Calculated properties

With r2SCAN, we obtain for Ba2 Zn1 (I4/mmm, tetragonal) a volume per atom of 43.8 Å³/atom. Calculations on tetragonal CsAuI3 (I4/mmm) with PET-MAD-S 1.6 (machine-learned potential) yield a volume per atom of 41.6 Å³/atom. Measurements on it find a volume of 41.49 Å³/atom (297 K, diffraction).